DFT results

| Compound | Symmetry | Case | Functional | Remark | Result | experiment |
|---|---|---|---|---|---|---|
| argyrodite Li6PO5Cl | - | - | GGA-PBEsol | - | VRH shear modulus G 21.28 GPa; Young's modulus E in the Hill approximation 57.54 GPa; elastic stiffness coefficient c11 103.4 GPa; elastic stiffness coefficient c12 45.48 GPa; elastic stiffness coefficient c44 17.28 GPa | - |
| Ca6Sc2O | Fm-3m | - | SevenNet-l3i5 (machine-learned potential) | - | VRH shear modulus G 11.20 GPa; Young's modulus E in the Hill approximation 29.31 GPa; elastic stiffness coefficient c11 36.11 GPa; elastic stiffness coefficient c12 20.23 GPa; elastic stiffness coefficient c44 14.10 GPa; Poisson's ratio (Hill) 0.309 | - |
| Co4PdFe | Cm | - | MACE-MPA-0 (machine-learned potential) | - | VRH shear modulus G 72.39 GPa; Young's modulus E in the Hill approximation 190.5 GPa; Poisson's ratio (Hill) 0.316; aggregate compressional wave velocity V_P 5.415 km s⁻¹; transverse wave speed c_T in a polycrystalline solid 2.812 km s⁻¹; Debye temperature from elastic constants 408.9 K | - |
| Be3HgS4 | P-43m | with the lattice vectors of Be3HgSe4 | SevenNet-0 (machine-learned potential) | - | VRH shear modulus G 21.19 GPa; Young's modulus E in the Hill approximation 53.84 GPa; elastic stiffness coefficient c11 77.00 GPa; elastic stiffness coefficient c12 20.16 GPa; elastic stiffness coefficient c44 17.38 GPa; Poisson's ratio (Hill) 0.271 | - |
| RbO4Cl | P4_2/nmc | - | GGA-PBEsol | - | VRH shear modulus G 4.78 GPa; Young's modulus E in the Hill approximation 12.95 GPa; elastic stiffness coefficient c11 28.03 GPa; elastic stiffness coefficient c12 9.89 GPa; elastic stiffness coefficient c13 5.43 GPa | - |
| BeTiIrAl | F-43m | - | PET-OMat-S (machine-learned potential) | - | VRH shear modulus G 68.20 GPa; Young's modulus E in the Hill approximation 181.3 GPa; elastic stiffness coefficient c11 214.7 GPa; elastic stiffness coefficient c12 158.1 GPa; elastic stiffness coefficient c44 121.2 GPa; Poisson's ratio (Hill) 0.329 | - |
| Li2RuO3 (lithium ruthenate) | C2/c | ordered C2 structure with 56% unlike-atom pairs | MACE-MPA-0 (machine-learned potential) | - | VRH shear modulus G 51.14 GPa; Young's modulus E in the Hill approximation 130.2 GPa; highest Γ-point phonon frequency of the simulation cell 498.8 cm^-1; energy relative to the ordered Immm structure 3.048 meV/atom; Poisson's ratio (Hill) 0.273; aggregate compressional wave velocity V_P 5.798 km s⁻¹ | - |
| Rh3In4 | R-3m | - | PET-OMat-S (machine-learned potential) | - | VRH shear modulus G 48.29 GPa; Young's modulus E in the Hill approximation 127.4 GPa; elastic stiffness coefficient c11 186.1 GPa; elastic stiffness coefficient c12 89.80 GPa; elastic stiffness coefficient c13 80.13 GPa; elastic stiffness coefficient c33 182.5 GPa | - |
| Pt2Co4Pd | R3m | - | EAM (force field) | - | VRH shear modulus G 64.44 GPa; Young's modulus E in the Hill approximation 174.9 GPa; elastic stiffness coefficient c11 307.2 GPa; elastic stiffness coefficient c12 162.8 GPa; elastic stiffness coefficient c13 143.9 GPa; elastic stiffness coefficient c33 315.4 GPa | - |
| CO2 (carbon dioxide) | P4_2/mnm | starting from the P41212 structure | DFT-LDA | - | VRH shear modulus G 7.02 GPa; Young's modulus E in the Hill approximation 18.20 GPa; relative energy vs. the Pbcn polymorph -7.29 meV/atom; Poisson's ratio (Hill) 0.296 | CO2 (Pa-3): Poisson's ratio = 0.26 (80 K); CO2 (solid, Pa-3): Young's modulus = 13.12 GPa (80 K) |
| CsLi2Cl3 | P-4m2 | - | r2SCAN meta-GGA | - | VRH shear modulus G 11.22 GPa; Young's modulus E in the Hill approximation 28.96 GPa; elastic stiffness coefficient c11 40.44 GPa; elastic stiffness coefficient c12 11.06 GPa; elastic stiffness coefficient c13 19.17 GPa | - |
| Ni3Sn | Pm-3m | with the lattice vectors of Ni3Fe | SevenNet-l3i5 (machine-learned potential) | - | VRH shear modulus G 99.78 GPa; Young's modulus E in the Hill approximation 274.6 GPa; elastic stiffness coefficient c11 444.9 GPa; elastic stiffness coefficient c12 331.7 GPa; elastic stiffness coefficient c44 145.8 GPa; Poisson's ratio (Hill) 0.376 | - |
| MnCr3Pt12 | Im-3m | - | MACE-MPA-0 (machine-learned potential) | - | VRH shear modulus G 98.77 GPa; Young's modulus E in the Hill approximation 261.4 GPa; elastic stiffness coefficient c11 346.4 GPa; elastic stiffness coefficient c12 195.8 GPa; elastic stiffness coefficient c44 118.5 GPa; Poisson's ratio (Hill) 0.323 | - |
| Ru6AgCu | C2/m | - | SevenNet-0 (machine-learned potential) | doubtful: it relaxed to a cell whose proportions differ from the given one's by over 8% | VRH shear modulus G 16.71 GPa; Young's modulus E in the Hill approximation 48.92 GPa; Poisson's ratio (Hill) 0.464; aggregate compressional wave velocity V_P 4.720 km s⁻¹; transverse wave speed c_T in a polycrystalline solid 1.231 km s⁻¹; Debye temperature from elastic constants 171.0 K | - |
| La2InTe | Imma | - | MACE-MPA-0 (machine-learned potential) | - | VRH shear modulus G 15.20 GPa; Young's modulus E in the Hill approximation 40.46 GPa; highest Γ-point phonon frequency of the simulation cell 118.5 cm^-1; energy relative to the ordered R-3m structure 8.752 meV/atom; Poisson's ratio (Hill) 0.331; aggregate compressional wave velocity V_P 3.128 km s⁻¹ | - |
| MnFePtPd | Imm2 | with the lattice vectors of MnFePtNi | MACE-MPA-0 (machine-learned potential) | - | VRH shear modulus G 107.6 GPa; Young's modulus E in the Hill approximation 284.7 GPa; Poisson's ratio (Hill) 0.323; aggregate compressional wave velocity V_P 5.596 km s⁻¹; transverse wave speed c_T in a polycrystalline solid 2.862 km s⁻¹; Debye temperature from elastic constants 405.6 K | - |
| SrPbO3 (strontium plumbate) | Pm-3m | - | MACE-MPA-0 (machine-learned potential) | - | VRH shear modulus G 57.46 GPa; Young's modulus E in the Hill approximation 147.1 GPa; elastic stiffness coefficient c11 223.1 GPa; elastic stiffness coefficient c12 55.45 GPa; elastic stiffness coefficient c44 44.44 GPa; Poisson's ratio (Hill) 0.280 | - |
| Zr2SnSe6 | P-31m | - | BEEF-vdW | - | VRH shear modulus G 10.40 GPa; Young's modulus E in the Hill approximation 26.45 GPa; elastic stiffness coefficient c11 77.44 GPa; elastic stiffness coefficient c12 23.58 GPa; elastic stiffness coefficient c13 4.70 GPa; elastic stiffness coefficient c33 14.26 GPa | - |
| Ag2CdGeTe4 | I-42m | - | PET-OMAD-S (machine-learned potential) | - | VRH shear modulus G 15.51 GPa; Young's modulus E in the Hill approximation 41.74 GPa; elastic stiffness coefficient c11 58.87 GPa; elastic stiffness coefficient c12 39.18 GPa; elastic stiffness coefficient c13 37.98 GPa; elastic stiffness coefficient c33 57.27 GPa | - |
| HfTaAl | P6_3/mmc | with the lattice vectors of HfZrAl | r2SCAN meta-GGA | - | VRH shear modulus G 59.72 GPa; Young's modulus E in the Hill approximation 149.5 GPa; elastic stiffness coefficient c11 193.8 GPa; elastic stiffness coefficient c12 89.91 GPa; elastic stiffness coefficient c13 29.03 GPa; elastic stiffness coefficient c33 220.3 GPa | - |
| FeRu6Zn | P4/mmm | - | MACE-MPA-0 (machine-learned potential) | - | VRH shear modulus G 99.13 GPa; Young's modulus E in the Hill approximation 262.2 GPa; elastic stiffness coefficient c11 339.9 GPa; elastic stiffness coefficient c12 198.9 GPa; elastic stiffness coefficient c13 202.6 GPa; elastic stiffness coefficient c33 325.5 GPa | - |
| UFeSn | P-62m | - | PET-OMat-S (machine-learned potential) | - | VRH shear modulus G 45.17 GPa; Young's modulus E in the Hill approximation 120.4 GPa; elastic stiffness coefficient c11 159.1 GPa; elastic stiffness coefficient c12 99.43 GPa; elastic stiffness coefficient c13 97.10 GPa; elastic stiffness coefficient c33 175.7 GPa | - |
| RbScSSe | R3m | on the lattice of KScSSe | r2SCAN meta-GGA | - | VRH shear modulus G 34.66 GPa; Young's modulus E in the Hill approximation 87.69 GPa; elastic stiffness coefficient c11 104.8 GPa; elastic stiffness coefficient c12 33.26 GPa; elastic stiffness coefficient c13 43.32 GPa | - |
| NiGa2 | P4/mmm | - | MACE-MPA-0 (machine-learned potential) | - | VRH shear modulus G 40.73 GPa; Young's modulus E in the Hill approximation 106.9 GPa; elastic stiffness coefficient c11 178.2 GPa; elastic stiffness coefficient c12 25.02 GPa; elastic stiffness coefficient c13 64.83 GPa; elastic stiffness coefficient c33 196.5 GPa | - |